Simulation summary

LiGaWMo2O8 (Cmc2_1, No. 36) by HSE06 => calculated band gap Eg 2.62 eV
NaSc3O3N (Pm-3m) by r2SCAN => calculated band gap Eg 0.00 eV
zirconium germanate (ZrGeO4) (I4_1/a, No. 88) by DD-r2SCANH with spin-orbit coupling => calculated band gap Eg 6.68 eV
VIrGe (F-43m, No. 216) by r2SCAN => calculated band gap Eg 0.55 eV
gamma-germanium selenide (P6_3mc, No. 186) by r2SCAN+rVV10 => calculated band gap Eg 0.08 eV [experiment: GeSe (P63mc): optical gap = 0.5 eV (nanostructure, doped, 295 K, synchrotron FTIR absorbance)]
Ca2SiTeO7 (Imma, No. 74) by G0W0 with spin-orbit coupling => calculated band gap Eg 5.06 eV
Pd8SiS (P-4) by PBEsol => calculated band gap Eg 0.00 eV
YMg2Si2 (P4/mmm) by r2SCAN => calculated band gap Eg 0.00 eV